Relaxed structures from a DFT study of Ir on Mo's site in MoS2 (R3m)

They can include metastable forms and reference structures, such as a clean host or a free molecule. Learned potentials proposed many of the starting structures, and made any amorphous part.

A periodic cell (IrMo31S64, charge +1), relaxed in r2SCAN+rVV10:
96
Lattice="-12.7017 0 0 -6.3508 -11 0 -6.3508 -3.6667 12.3898" pbc="T T T"
S -6.351 -3.641 1.55
S -11.228 -0.915 1.483
S -1.474 -0.915 1.482
S -15.894 -9.174 1.551
S -12.701 -9.176 1.551
S -9.508 -9.176 1.551
S -6.35 -9.023 1.6
S -14.3 -6.446 1.556
S -11.102 -6.445 1.557
S -7.943 -6.376 1.557
S -4.758 -6.376 1.556
S -12.702 -3.75 1.565
S -9.531 -3.668 1.572
S -3.171 -3.668 1.572
S -7.962 -0.912 1.551
S -4.74 -0.913 1.551
S -19.052 -10.993 4.642
S -15.88 -10.997 4.638
S -12.701 -10.996 4.639
S -9.523 -10.997 4.638
S -17.463 -8.243 4.643
S -14.29 -8.244 4.641
S -11.113 -8.244 4.642
S -7.94 -8.243 4.643
S -15.876 -5.495 4.642
S -12.701 -5.496 4.642
S -9.527 -5.495 4.643
S -6.351 -5.496 4.64
S -14.288 -2.743 4.64
S -11.115 -2.743 4.64
S -7.938 -2.745 4.64
S -4.763 -2.745 4.64
Mo -19.052 -12.827 6.196
Mo -15.877 -12.829 6.194
Mo -12.701 -12.829 6.194
Mo -9.526 -12.829 6.194
Mo -17.465 -10.079 6.195
Mo -14.29 -10.079 6.192
Mo -11.112 -10.079 6.192
Mo -7.938 -10.079 6.195
Mo -15.876 -7.327 6.198
Mo -12.701 -7.329 6.195
Mo -9.527 -7.327 6.198
Mo -6.351 -7.329 6.196
Mo -14.289 -4.578 6.195
Mo -11.114 -4.577 6.195
Mo -7.938 -4.578 6.194
Mo -4.763 -4.578 6.194
S -19.052 -10.994 7.75
S -15.876 -10.996 7.748
S -12.702 -10.993 7.746
S -9.527 -10.996 7.748
S -14.289 -8.247 7.749
S -11.114 -8.247 7.749
S -12.702 -5.494 7.75
S -6.351 -5.497 7.748
S -14.289 -2.744 7.749
S -11.114 -2.744 7.749
S -7.939 -2.745 7.748
S -4.763 -2.746 7.748
S -17.464 -8.246 7.75
S -7.939 -8.246 7.75
S -15.879 -5.492 7.753
S -9.524 -5.492 7.753
S -22.243 -12.842 10.832
S -19.051 -12.843 10.834
S -15.86 -12.843 10.832
S -12.701 -12.692 10.781
S -20.65 -10.112 10.829
S -17.454 -10.111 10.829
S -14.294 -10.041 10.827
S -11.108 -10.041 10.827
S -19.053 -7.417 10.821
S -15.883 -7.335 10.814
S -12.702 -7.306 10.835
S -9.521 -7.335 10.814
S -14.313 -4.579 10.834
S -11.091 -4.58 10.834
S -17.578 -4.583 10.905
S -7.825 -4.583 10.905
Ir -12.702 -14.382 12.387
Mo -20.65 -11.934 12.387
Mo -17.452 -11.933 12.387
Mo -14.275 -11.865 12.385
Mo -11.127 -11.865 12.385
Mo -19.052 -9.221 12.388
Mo -15.879 -9.159 12.387
Mo -9.522 -9.158 12.387
Mo -12.701 -9.138 12.386
Mo -20.61 -6.531 12.388
Mo -17.495 -6.531 12.388
Mo -14.307 -6.408 12.387
Mo -11.097 -6.408 12.387
Mo -15.902 -3.673 12.387
Mo -12.701 -3.671 12.387
Mo -9.502 -3.674 12.387

A periodic cell (IrMo31S64, charge -3), relaxed in r2SCAN+rVV10:
96
Lattice="-12.7017 0 0 -6.3508 -11 0 -6.3508 -3.6667 12.3898" pbc="T T T"
Mo -11.128 -8.254 0.023
Mo -12.714 -5.506 0.022
Mo -9.496 -5.481 0.005
Mo -3.189 -5.481 0.012
Mo -4.755 -2.743 0.044
Mo -6.343 -0.019 0.012
Mo -9.555 -10.986 0.128
Mo -14.294 -2.778 0.128
S -6.408 -9.182 1.415
S -11.155 -0.955 1.415
S -15.916 -9.187 1.491
S -7.943 -0.924 1.55
S -12.729 -9.169 1.559
S -9.532 -9.124 1.589
S -14.307 -6.436 1.559
S -11.108 -6.411 1.564
S -7.929 -6.385 1.571
S -4.774 -6.415 1.55
S -12.669 -3.689 1.588
S -9.496 -3.671 1.571
S -6.357 -3.669 1.562
S -3.205 -3.698 1.616
S -4.806 -0.923 1.616
S -1.73 -0.996 1.773
S -19.062 -11.005 4.621
S -15.892 -11.007 4.63
S -12.713 -11.004 4.632
S -9.538 -11.005 4.627
S -17.479 -8.258 4.629
S -14.3 -8.256 4.627
S -11.123 -8.253 4.628
S -7.944 -8.254 4.631
S -15.887 -5.506 4.632
S -12.71 -5.505 4.628
S -9.531 -5.502 4.628
S -6.357 -5.504 4.635
S -14.301 -2.756 4.627
S -11.121 -2.752 4.631
S -7.946 -2.752 4.635
S -4.773 -2.755 4.633
Mo -17.479 -10.091 6.187
Mo -14.302 -10.086 6.183
Mo -11.123 -10.086 6.185
Mo -7.946 -10.092 6.182
Mo -15.887 -7.342 6.183
Mo -12.71 -7.338 6.182
Mo -9.534 -7.333 6.183
Mo -6.359 -7.338 6.188
Mo -14.296 -4.589 6.185
Mo -11.119 -4.59 6.183
Mo -7.945 -4.587 6.187
Mo -4.771 -4.586 6.191
Mo -12.714 -1.835 6.182
Mo -9.535 -1.837 6.188
Mo -6.357 -1.838 6.191
Mo -3.183 -1.837 6.183
S -19.065 -11.006 7.742
S -15.888 -11.004 7.743
S -12.712 -10.997 7.736
S -9.536 -11.004 7.739
S -17.475 -8.256 7.743
S -14.297 -8.254 7.738
S -7.95 -8.257 7.738
S -11.121 -8.25 7.737
S -15.88 -5.508 7.736
S -12.706 -5.505 7.738
S -9.531 -5.502 7.744
S -6.361 -5.504 7.747
S -14.298 -2.756 7.74
S -11.126 -2.755 7.739
S -7.947 -2.756 7.747
S -4.771 -2.754 7.748
S -12.745 -12.637 10.706
S -17.317 -4.716 10.705
S -22.213 -12.822 10.808
S -19.05 -12.839 10.849
S -20.646 -10.074 10.849
S -14.3 -10.029 10.805
S -11.098 -9.999 10.799
S -15.837 -7.366 10.805
S -12.669 -7.313 10.844
S -14.21 -4.608 10.799
S -15.9 -12.869 10.881
S -17.469 -10.083 10.861
S -19.097 -7.331 10.881
S -9.49 -7.28 10.89
S -11.051 -4.575 10.89
S -7.733 -4.462 11.149
Ir -24.855 -14.349 12.127
Mo -11.145 -11.822 12.32
Mo -15.812 -3.738 12.32
Mo -20.65 -11.92 12.38
Mo -14.375 -11.818 12.369
Mo -12.697 -9.149 12.382
Mo -17.423 -6.537 12.369
Mo -14.273 -6.419 12.381

A periodic cell (IrMo31S64, charge -2, atomic moments summing to 0.9 μB), relaxed in r2SCAN+rVV10:
96
Lattice="-12.7017 0 0 -6.3508 -11 0 -6.3508 -3.6667 12.3898" pbc="T T T"
Mo -11.117 -8.251 0.02
Mo -12.707 -5.503 0.021
Mo -9.507 -5.485 0.003
Mo -3.177 -5.483 0.007
Mo -4.759 -2.744 0.037
Mo -6.34 -0.005 0.007
Mo -9.545 -11 0.124
Mo -14.299 -2.769 0.124
S -6.378 -9.161 1.436
S -11.141 -0.938 1.431
S -15.904 -9.177 1.488
S -4.767 -6.407 1.544
S -7.94 -0.918 1.544
S -12.719 -9.164 1.558
S -9.517 -9.131 1.587
S -14.299 -6.43 1.559
S -11.106 -6.411 1.565
S -7.926 -6.386 1.562
S -12.669 -3.679 1.588
S -9.498 -3.667 1.563
S -6.358 -3.666 1.561
S -3.208 -3.699 1.608
S -4.81 -0.924 1.608
S -1.745 -1.007 1.767
S -19.058 -11.002 4.627
S -15.887 -11.003 4.63
S -12.708 -11.001 4.635
S -9.534 -11.001 4.632
S -17.474 -8.254 4.631
S -14.296 -8.252 4.63
S -7.94 -8.25 4.632
S -11.117 -8.249 4.632
S -15.882 -5.502 4.635
S -12.704 -5.501 4.632
S -9.528 -5.499 4.631
S -6.353 -5.501 4.636
S -14.295 -2.754 4.632
S -4.768 -2.751 4.638
S -11.116 -2.749 4.632
S -7.942 -2.749 4.636
Mo -17.472 -10.086 6.189
Mo -14.299 -10.084 6.186
Mo -11.119 -10.081 6.188
Mo -7.942 -10.085 6.186
Mo -15.883 -7.338 6.186
Mo -12.706 -7.334 6.186
Mo -9.528 -7.33 6.186
Mo -6.354 -7.335 6.19
Mo -14.291 -4.587 6.189
Mo -11.114 -4.584 6.187
Mo -7.942 -4.584 6.189
Mo -4.768 -4.586 6.193
Mo -12.706 -1.834 6.186
Mo -9.53 -1.834 6.19
Mo -6.357 -1.833 6.193
Mo -3.178 -1.833 6.187
S -19.06 -11.003 7.744
S -15.884 -11.002 7.747
S -12.707 -10.993 7.739
S -9.531 -10.999 7.743
S -17.471 -8.253 7.747
S -14.293 -8.25 7.741
S -7.945 -8.252 7.744
S -11.116 -8.245 7.742
S -15.876 -5.505 7.74
S -12.7 -5.501 7.742
S -9.526 -5.498 7.748
S -6.358 -5.501 7.75
S -14.293 -2.752 7.743
S -11.12 -2.752 7.744
S -7.944 -2.753 7.75
S -4.767 -2.751 7.748
S -12.726 -12.634 10.699
S -17.32 -4.696 10.707
S -22.201 -12.814 10.803
S -19.038 -12.833 10.842
S -20.635 -10.069 10.842
S -14.298 -10.036 10.812
S -11.093 -9.996 10.797
S -15.845 -7.359 10.811
S -12.672 -7.311 10.835
S -14.211 -4.602 10.798
S -15.884 -12.869 10.88
S -17.468 -10.084 10.855
S -19.09 -7.324 10.879
S -9.492 -7.282 10.884
S -11.054 -4.575 10.884
S -7.748 -4.474 11.129
Ir -24.876 -14.348 12.133
Mo -11.134 -11.821 12.318
Mo -15.814 -3.724 12.32
Mo -20.636 -11.912 12.377
Mo -14.344 -11.835 12.372
Mo -12.695 -9.144 12.378
Mo -17.428 -6.507 12.373
Mo -14.271 -6.416 12.378

A periodic cell (IrMo31S64, atomic moments summing to 0.9 μB), relaxed in r2SCAN+rVV10:
96
Lattice="-12.7017 0 0 -6.3508 -11 0 -6.3508 -3.6667 12.3898" pbc="T T T"
Ir -6.357 -10.722 0.001
Mo -14.295 -8.257 0.001
Mo -11.107 -8.257 0.001
Mo -7.942 -8.198 -0.001
Mo -4.759 -8.198 -0.001
Mo -12.701 -5.535 0
Mo -9.525 -5.483 0
Mo -6.351 -5.473 -0.001
Mo -3.177 -5.484 0
Mo -14.272 -2.852 0
Mo -11.134 -2.85 0
Mo -7.953 -2.739 -0.001
Mo -4.75 -2.739 -0.001
Mo -9.499 -0.005 0
Mo -6.35 -0.009 0
Mo -3.201 -0.005 0
S -6.351 -3.644 1.55
S -11.216 -0.89 1.474
S -1.49 -0.893 1.476
S -15.885 -9.169 1.551
S -12.701 -9.172 1.551
S -9.518 -9.169 1.552
S -6.351 -9.022 1.609
S -14.299 -6.431 1.557
S -11.105 -6.431 1.557
S -7.943 -6.378 1.557
S -4.759 -6.378 1.557
S -12.703 -3.725 1.563
S -9.529 -3.66 1.574
S -3.175 -3.661 1.574
S -7.943 -0.919 1.565
S -4.758 -0.919 1.565
S -19.053 -10.988 4.641
S -15.88 -10.992 4.637
S -12.702 -10.991 4.638
S -9.524 -10.992 4.637
S -17.464 -8.239 4.643
S -14.291 -8.239 4.64
S -11.113 -8.239 4.64
S -7.941 -8.239 4.643
S -15.878 -5.49 4.642
S -12.702 -5.49 4.64
S -9.526 -5.49 4.642
S -6.351 -5.491 4.64
S -14.289 -2.738 4.639
S -11.115 -2.738 4.638
S -7.938 -2.741 4.64
S -4.764 -2.741 4.64
Mo -19.053 -12.822 6.195
Mo -15.877 -12.824 6.193
Mo -12.702 -12.823 6.195
Mo -9.527 -12.824 6.193
Mo -17.466 -10.074 6.195
Mo -14.291 -10.074 6.191
Mo -11.113 -10.074 6.191
Mo -7.938 -10.074 6.195
Mo -15.877 -7.322 6.197
Mo -12.702 -7.323 6.194
Mo -9.527 -7.322 6.198
Mo -6.351 -7.323 6.195
Mo -14.29 -4.572 6.194
Mo -11.114 -4.572 6.194
Mo -7.938 -4.573 6.195
Mo -4.764 -4.573 6.195
S -15.877 -10.991 7.748
S -12.702 -10.987 7.746
S -9.528 -10.991 7.748
S -14.289 -8.241 7.748
S -11.116 -8.241 7.748
S -12.702 -5.489 7.748
S -6.351 -5.491 7.75
S -14.29 -2.739 7.749
S -11.114 -2.739 7.749
S -7.939 -2.74 7.749
S -4.764 -2.74 7.75
S -19.053 -10.99 7.751
S -17.465 -8.241 7.75
S -7.939 -8.241 7.75
S -15.879 -5.487 7.753
S -9.525 -5.487 7.753
S -22.235 -12.835 10.839
S -19.052 -12.838 10.84
S -15.869 -12.836 10.839
S -12.702 -12.691 10.783
S -20.649 -10.098 10.835
S -17.456 -10.098 10.834
S -14.294 -10.045 10.832
S -11.109 -10.045 10.833
S -19.053 -7.392 10.827
S -15.88 -7.327 10.816
S -12.702 -7.311 10.839
S -9.525 -7.328 10.816
S -14.294 -4.585 10.825
S -11.109 -4.585 10.825
S -17.567 -4.556 10.919
S -7.841 -4.559 10.917

A periodic cell (IrMo31S64, charge +2, atomic moments summing to 0.9 μB), relaxed in r2SCAN+rVV10:
96
Lattice="-12.7017 0 0 -6.3508 -11 0 -6.3508 -3.6667 12.3898" pbc="T T T"
S -11.174 -0.915 1.509
S -1.528 -0.915 1.509
S -15.883 -9.17 1.552
S -12.701 -9.17 1.554
S -9.519 -9.171 1.553
S -6.351 -9.089 1.573
S -14.292 -6.434 1.557
S -11.112 -6.435 1.558
S -7.942 -6.396 1.555
S -4.759 -6.395 1.554
S -12.702 -3.708 1.557
S -9.523 -3.672 1.565
S -6.351 -3.653 1.552
S -3.18 -3.672 1.566
S -7.95 -0.914 1.553
S -4.752 -0.915 1.554
S -19.053 -10.997 4.646
S -15.879 -10.999 4.641
S -12.702 -10.999 4.643
S -9.525 -10.999 4.642
S -17.465 -8.247 4.644
S -14.29 -8.248 4.645
S -11.113 -8.248 4.645
S -7.939 -8.247 4.644
S -15.877 -5.498 4.644
S -12.702 -5.498 4.645
S -9.527 -5.498 4.645
S -6.351 -5.499 4.642
S -14.289 -2.747 4.643
S -11.114 -2.747 4.643
S -7.939 -2.748 4.642
S -4.763 -2.748 4.642
Mo -19.052 -12.831 6.198
Mo -15.877 -12.832 6.196
Mo -12.702 -12.832 6.196
Mo -9.526 -12.832 6.197
Mo -17.465 -10.081 6.198
Mo -14.29 -10.082 6.196
Mo -11.113 -10.082 6.196
Mo -7.939 -10.081 6.198
Mo -15.877 -7.331 6.199
Mo -12.701 -7.332 6.198
Mo -9.526 -7.331 6.199
Mo -6.351 -7.332 6.197
Mo -14.29 -4.581 6.198
Mo -11.114 -4.581 6.198
Mo -7.938 -4.581 6.196
Mo -4.764 -4.581 6.196
S -6.351 -5.499 7.749
S -7.939 -2.748 7.749
S -4.763 -2.748 7.75
S -19.053 -10.998 7.752
S -15.877 -10.999 7.751
S -12.702 -10.999 7.752
S -9.526 -10.999 7.751
S -17.465 -8.249 7.752
S -14.29 -8.249 7.751
S -11.114 -8.249 7.751
S -7.939 -8.249 7.752
S -15.88 -5.496 7.754
S -12.702 -5.497 7.752
S -9.524 -5.496 7.754
S -14.29 -2.747 7.751
S -11.114 -2.747 7.751
S -22.233 -12.837 10.828
S -19.052 -12.837 10.83
S -15.871 -12.838 10.828
S -12.701 -12.754 10.805
S -20.642 -10.101 10.827
S -17.463 -10.101 10.826
S -14.294 -10.06 10.829
S -11.109 -10.06 10.829
S -19.053 -7.375 10.825
S -15.873 -7.34 10.819
S -12.702 -7.319 10.832
S -9.531 -7.339 10.819
S -14.299 -4.581 10.83
S -11.104 -4.581 10.83
S -17.522 -4.583 10.872
S -7.881 -4.583 10.872
Ir -12.702 -14.501 12.383
Mo -20.643 -11.925 12.386
Mo -17.46 -11.925 12.386
Mo -14.283 -11.886 12.384
Mo -11.12 -11.887 12.384
Mo -22.22 -9.167 12.387
Mo -19.052 -9.196 12.386
Mo -15.885 -9.168 12.387
Mo -12.701 -9.151 12.386
Mo -20.641 -6.485 12.385
Mo -17.464 -6.485 12.385
Mo -14.299 -6.412 12.387
Mo -11.106 -6.412 12.387
Mo -15.884 -3.67 12.385
Mo -12.702 -3.666 12.387
Mo -9.521 -3.671 12.385

A periodic cell (IrMo31S64, charge -1), relaxed in r2SCAN+rVV10 with forces of up to 0.21 eV/Å left:
96
Lattice="-12.7017 0 0 -6.3508 -11 0 -6.3508 -3.6667 12.3898" pbc="T T T"
Mo -15.835 -10.95 0.002
Ir -6.628 -10.846 0.003
Mo -14.263 -8.251 0.003
Mo -11.091 -8.265 0.003
Mo -17.371 -8.167 0.003
Mo -7.912 -8.216 0.002
Mo -12.689 -5.523 0.002
Mo -9.509 -5.482 0.001
Mo -6.348 -5.495 0
Mo -3.206 -5.481 -0.001
Mo -14.321 -2.874 0.002
Mo -11.13 -2.814 0.002
Mo -4.772 -2.755 0
Mo -7.965 -2.736 0
Mo -6.358 -0.02 0.001
Mo -3.193 -0.041 0.002
S -11.284 -0.825 1.437
S -14.286 -6.419 1.549
S -6.368 -3.66 1.547
S -12.679 -9.178 1.552
S -9.5 -9.182 1.55
S -15.845 -9.146 1.557
S -6.302 -9.106 1.557
S -11.092 -6.432 1.55
S -7.933 -6.403 1.561
S -4.757 -6.384 1.582
S -12.707 -3.704 1.554
S -9.538 -3.653 1.572
S -3.206 -3.688 1.581
S -1.624 -0.994 1.562
S -7.96 -0.914 1.572
S -4.776 -0.93 1.562
S -19.062 -10.996 4.639
S -15.888 -10.998 4.637
S -12.708 -10.999 4.639
S -9.533 -10.998 4.639
S -17.47 -8.246 4.642
S -14.297 -8.245 4.638
S -11.121 -8.248 4.636
S -7.944 -8.247 4.639
S -15.883 -5.498 4.644
S -12.711 -5.498 4.638
S -9.532 -5.497 4.639
S -6.357 -5.497 4.642
S -14.297 -2.749 4.642
S -11.122 -2.743 4.637
S -7.944 -2.748 4.641
S -4.769 -2.748 4.642
Mo -19.061 -12.828 6.195
Mo -15.883 -12.831 6.193
Mo -12.71 -12.832 6.195
Mo -9.534 -12.83 6.195
Mo -17.475 -10.081 6.195
Mo -14.297 -10.08 6.19
Mo -11.121 -10.079 6.193
Mo -7.947 -10.08 6.195
Mo -15.885 -7.331 6.197
Mo -12.709 -7.331 6.192
Mo -9.535 -7.332 6.194
Mo -6.358 -7.331 6.195
Mo -14.297 -4.58 6.198
Mo -11.122 -4.58 6.19
Mo -7.945 -4.579 6.195
Mo -4.772 -4.58 6.195
S -15.884 -10.997 7.747
S -12.71 -10.997 7.748
S -14.296 -8.249 7.749
S -11.122 -8.247 7.748
S -12.707 -5.498 7.749
S -9.535 -5.496 7.748
S -11.121 -2.747 7.747
S -19.061 -10.996 7.752
S -9.534 -10.996 7.751
S -17.473 -8.249 7.752
S -7.947 -8.247 7.751
S -15.887 -5.496 7.755
S -6.358 -5.499 7.752
S -14.296 -2.746 7.752
S -7.945 -2.748 7.753
S -4.77 -2.747 7.752
S -22.194 -12.812 10.838
S -19.029 -12.844 10.843
S -15.85 -12.848 10.846
S -12.652 -12.775 10.841
S -20.636 -10.087 10.845
S -17.442 -10.1 10.845
S -14.284 -10.072 10.833
S -11.108 -10.052 10.81
S -19.057 -7.373 10.839
S -9.555 -7.354 10.81
S -15.889 -7.32 10.821
S -12.719 -7.326 10.845
S -7.972 -4.659 10.835
S -14.311 -4.579 10.822
S -11.126 -4.596 10.831
S -17.634 -4.491 10.96

A periodic cell (IrMo15S32, charge +1), relaxed in r2SCAN+rVV10 with forces of up to 0.13 eV/Å left:
48
Lattice="6.3508 -3.6667 -6.1949 0 7.3333 -6.1949 6.3508 3.6667 6.1949" pbc="T T T"
S 3.183 3.661 -7.751
S 6.366 3.677 -7.758
S 9.557 3.696 -7.697
S 7.978 6.423 -7.707
S 11.148 6.431 -7.639
Mo 4.781 -0.893 -6.195
Mo 3.186 1.84 -6.192
Mo 6.361 1.847 -6.209
Mo 1.614 4.594 -6.194
Mo 4.779 4.591 -6.205
Mo 7.929 4.579 -6.167
Mo 11.103 4.614 -6.084
Mo 9.544 7.313 -6.105
S 6.365 -1.882 -4.753
S 7.947 0.906 -4.662
S 4.755 6.432 -4.654
S 1.547 6.457 -4.747
S 4.782 0.932 -4.645
S 9.496 3.63 -4.611
S 3.195 3.678 -4.645
S 6.339 3.664 -4.631
S 7.91 6.412 -4.611
S 10.853 6.253 -4.356
S 1.703 -0.968 -1.655
S 0.007 1.952 -1.651
S 4.823 -0.915 -1.585
S 6.395 1.848 -1.56
S 3.224 1.868 -1.602
S 1.612 4.639 -1.586
S 4.797 4.609 -1.554
S 11.112 4.599 -1.562
S 9.545 1.805 -1.516
S 7.946 4.589 -1.54
S 6.327 7.364 -1.509
Ir 0.217 0.112 -0.258
Mo 3.214 0.006 -0.064
Mo 1.61 2.785 -0.065
Mo 6.36 0.021 -0.002
Mo 4.792 2.764 -0.017
Mo 7.961 2.756 0.02
Mo 3.193 5.496 0.003
Mo 6.367 5.515 0.023
S 3.179 1.84 1.503
S 6.359 1.846 1.561
S 9.56 1.846 1.588
S 4.78 4.58 1.564
S 7.958 4.593 1.575
S 6.38 7.351 1.594

A periodic cell (IrMo15S32, atomic moments summing to 0.9 μB), relaxed in r2SCAN+rVV10 with forces of up to 0.19 eV/Å left:
48
Lattice="6.3508 -3.6667 -6.1949 0 7.3333 -6.1949 6.3508 3.6667 6.1949" pbc="T T T"
S 3.195 3.652 -7.76
S 6.384 3.663 -7.76
S 9.562 3.711 -7.691
S 7.984 6.418 -7.711
S 11.201 6.506 -7.537
Mo 3.19 1.838 -6.201
Mo 6.359 1.833 -6.211
Mo 1.63 4.617 -6.219
Mo 4.796 4.584 -6.218
Mo 7.931 4.58 -6.162
Mo 11.091 4.629 -6.067
Mo 9.482 7.338 -6.077
S 6.334 -1.909 -4.767
S 7.942 0.89 -4.662
S 3.198 3.682 -4.664
S 1.646 6.449 -4.736
S 4.782 6.418 -4.663
S 4.779 0.929 -4.641
S 9.488 3.626 -4.598
S 6.34 3.651 -4.637
S 7.875 6.407 -4.588
S 10.868 6.304 -4.387
S 1.796 -1.008 -1.727
S 4.866 -0.933 -1.608
S 3.227 1.869 -1.606
S 6.387 1.851 -1.564
S 1.613 4.628 -1.583
S 4.79 4.622 -1.553
S 11.112 4.595 -1.576
S 9.52 1.807 -1.514
S 7.936 4.599 -1.542
S 6.311 7.394 -1.507
Ir 0.424 0.103 -0.264
Mo 3.266 -0.025 -0.09
Mo 1.596 2.775 -0.064
Mo 6.366 0.011 -0.009
Mo 4.79 2.77 -0.024
Mo 7.943 2.765 0.019
Mo 11.085 2.789 -0.007
Mo 3.186 5.501 0.007
Mo 6.362 5.535 0.018
S 3.186 1.826 1.486
S 6.344 1.848 1.555
S 9.536 1.872 1.593
S 4.779 4.587 1.558
S 7.95 4.609 1.568
S 6.388 7.379 1.585
S 6.349 5.593 4.553

A periodic cell (IrMo31S64, atomic moments summing to 0.9 μB), relaxed in r2SCAN+rVV10:
96
Lattice="-12.7017 0 0 -6.3508 -11 0 -6.3508 -3.6667 12.3898" pbc="T T T"
Mo -11.126 -8.241 0.022
Mo -12.704 -5.472 0.019
Mo -9.527 -5.504 0.004
Mo -3.184 -5.513 0.004
Mo -4.777 -2.763 0.034
Mo -6.352 -0.003 0
Mo -9.575 -11.009 0.125
Mo -1.625 -2.722 0.124
S -6.393 -9.264 1.439
S -15.885 -9.186 1.501
S -4.775 -6.462 1.545
S -9.514 -3.663 1.542
S -11.08 -0.903 1.464
S -7.935 -0.925 1.541
S -12.721 -9.163 1.559
S -9.536 -9.139 1.601
S -14.291 -6.419 1.556
S -11.119 -6.399 1.572
S -7.935 -6.415 1.56
S -6.366 -3.695 1.566
S -3.219 -3.718 1.594
S -12.679 -3.629 1.589
S -4.839 -0.936 1.604
S -1.841 -1.039 1.808
S -19.049 -11.01 4.639
S -15.875 -11.012 4.643
S -12.7 -11.01 4.641
S -9.529 -11.008 4.641
S -17.464 -8.265 4.64
S -14.287 -8.264 4.638
S -11.11 -8.26 4.64
S -7.931 -8.26 4.638
S -15.873 -5.514 4.636
S -12.695 -5.511 4.637
S -9.518 -5.508 4.639
S -6.343 -5.511 4.642
S -14.287 -2.764 4.638
S -11.106 -2.757 4.64
S -7.933 -2.758 4.643
S -4.758 -2.761 4.641
Mo -20.639 -10.095 6.192
Mo -17.464 -10.097 6.196
Mo -14.287 -10.094 6.195
Mo -11.113 -10.092 6.197
Mo -19.049 -7.344 6.195
Mo -15.873 -7.346 6.191
Mo -12.699 -7.344 6.192
Mo -9.523 -7.343 6.19
Mo -17.458 -4.594 6.194
Mo -14.284 -4.596 6.192
Mo -11.108 -4.593 6.19
Mo -7.933 -4.593 6.192
Mo -15.87 -1.842 6.19
Mo -12.699 -1.843 6.191
Mo -9.522 -1.844 6.197
Mo -6.345 -1.843 6.196
S -19.053 -11.013 7.748
S -12.699 -11.008 7.749
S -9.522 -11.01 7.749
S -17.462 -8.261 7.749
S -14.286 -8.26 7.748
S -11.108 -8.257 7.748
S -7.936 -8.262 7.746
S -15.866 -5.516 7.742
S -12.694 -5.511 7.745
S -9.518 -5.509 7.747
S -6.346 -5.51 7.749
S -14.285 -2.763 7.746
S -11.113 -2.762 7.747
S -7.934 -2.762 7.75
S -4.756 -2.76 7.75
S -15.875 -11.011 7.752
S -17.277 -4.683 10.674
S -22.193 -12.817 10.794
S -19.035 -12.825 10.836
S -12.72 -12.761 10.753
S -20.626 -10.057 10.841
S -14.3 -10.079 10.827
S -11.104 -10.064 10.814
S -15.857 -7.36 10.833
S -12.679 -7.346 10.832
S -14.207 -4.611 10.796
S -15.895 -12.87 10.884
S -17.478 -10.074 10.852
S -19.095 -7.28 10.882
S -9.504 -7.302 10.891
S -11.078 -4.588 10.881
S -7.867 -4.512 11.039
Ir -25.004 -14.584 12.131
Mo -11.124 -11.91 12.334
Mo -15.808 -3.703 12.315
Mo -20.634 -11.91 12.376
Mo -14.331 -11.889 12.388
Mo -12.699 -9.178 12.384
Mo -17.426 -6.401 12.369
Mo -14.264 -6.428 12.379

A periodic cell (IrMo31S64, atomic moments summing to 0.8 μB), relaxed in r2SCAN+rVV10 with forces of up to 0.15 eV/Å left:
96
Lattice="-12.7017 0 0 -6.3508 -11 0 -6.3508 -3.6667 12.3898" pbc="T T T"
Mo -15.805 -10.933 0.04
Mo -17.366 -8.221 0.001
Mo -14.251 -8.222 0.003
Mo -12.7 -5.466 0.003
Mo -9.522 -5.5 0.004
Mo -11.1 -2.71 0.035
Mo -7.944 -2.739 0.01
S -6.279 -9.269 1.482
S -9.515 -9.183 1.532
S -3.206 -3.677 1.55
S -12.676 -9.158 1.555
S -15.818 -9.119 1.576
S -14.276 -6.386 1.556
S -11.111 -6.407 1.552
S -7.929 -6.449 1.552
S -4.759 -6.415 1.571
S -9.52 -3.667 1.566
S -6.364 -3.686 1.555
S -12.71 -3.623 1.556
S -1.702 -0.955 1.559
S -11.025 -0.906 1.633
S -7.916 -0.915 1.586
S -4.799 -0.931 1.552
S -19.069 -11.01 4.638
S -15.89 -11.009 4.638
S -12.714 -11.011 4.639
S -9.542 -11.011 4.641
S -17.48 -8.261 4.638
S -14.303 -8.26 4.638
S -11.129 -8.264 4.636
S -7.949 -8.264 4.636
S -15.893 -5.511 4.64
S -12.72 -5.511 4.636
S -9.539 -5.513 4.635
S -6.366 -5.511 4.64
S -14.306 -2.761 4.639
S -11.127 -2.759 4.635
S -7.951 -2.761 4.639
S -4.777 -2.76 4.64
Mo -17.479 -10.095 6.191
Mo -14.302 -10.093 6.193
Mo -11.129 -10.095 6.195
Mo -7.954 -10.096 6.193
Mo -15.892 -7.344 6.192
Mo -12.715 -7.344 6.191
Mo -9.542 -7.347 6.188
Mo -6.365 -7.345 6.192
Mo -14.306 -4.594 6.193
Mo -11.13 -4.596 6.187
Mo -7.956 -4.595 6.192
Mo -4.78 -4.594 6.192
Mo -12.719 -1.841 6.19
Mo -9.543 -1.843 6.189
Mo -6.367 -1.844 6.192
Mo -3.191 -1.843 6.194
S -19.066 -11.012 7.747
S -15.892 -11.011 7.746
S -12.718 -11.012 7.749
S -9.54 -11.01 7.75
S -17.48 -8.262 7.746
S -14.305 -8.26 7.747
S -11.129 -8.26 7.746
S -7.954 -8.26 7.746
S -15.895 -5.51 7.75
S -12.717 -5.511 7.744
S -9.547 -5.515 7.74
S -6.366 -5.511 7.747
S -14.302 -2.762 7.747
S -11.129 -2.763 7.742
S -7.954 -2.761 7.746
S -4.777 -2.762 7.747
S -8.115 -4.675 10.72
S -22.169 -12.809 10.839
S -19.035 -12.823 10.832
S -15.876 -12.83 10.825
S -20.623 -10.055 10.837
S -17.462 -10.065 10.841
S -14.287 -10.097 10.834
S -11.107 -10.085 10.817
S -12.729 -7.35 10.835
S -9.562 -7.356 10.827
S -14.307 -4.575 10.835
S -11.18 -4.604 10.81
S -12.658 -12.877 10.855
S -19.037 -7.286 10.85
S -15.892 -7.309 10.854
S -17.536 -4.473 10.974
Ir -6.722 -3.724 12.286
Mo -17.455 -11.913 12.384
Mo -14.26 -11.934 12.377
Mo -12.7 -9.185 12.388
Mo -9.538 -9.163 12.386
Mo -11.15 -6.428 12.382
Mo -7.996 -6.408 12.376
Mo -12.71 -3.671 12.386
Mo -9.59 -3.709 12.355
